ZnCd2Se3 (P3m1, No. 156), (11-20) surface, slab thickness = 10.5 Å by HISS -> theoretical band-gap energy 2.62 eV; vs experiment: bulk ZnCd2Se3 (alloy, P63mc): band gap 1.99 eV (295 K, photoluminescence)
Mn2Al5 (R-3m), neutral Al vacancy (11-fold site), 28-atom cell by DFT (PBEsol) -> density of states within about 0.4 eV of the Fermi energy 0.712 states/eV per atom
IrNiCuS4 (Imma, No. 74), neutral Cu self-interstitial, cell size N_atoms = 28 by HSE06 hybrid DFT -> density of states within about 0.4 eV of the Fermi energy 0.200 states/eV per atom
ordered Mg0.8Zn0.2Y (P4/mmm, No. 123), Ca-on-Y substitution (site 2 of 3), 10% Ca doping by HSE06 hybrid DFT -> density of states within about 0.4 eV of the Fermi energy 0.749 states/eV per atom
SrCaYO3 (C2/m) by HISS -> theoretical band-gap energy 0.00 eV
BaSr2CaSb2O (I4mm) by MACE-MPA-0 (machine-learned potential) -> mean atomic volume 31.4 A^3/atom
La2IrPd (Fm-3m), (110) surface, 5.0 Å film by HSE06 hybrid DFT -> theoretical band-gap energy 0.00 eV
Mg2HfO4 (C2/m), (100) surface, 15.8 Å film by HISS+SOC -> IP 8.02 eV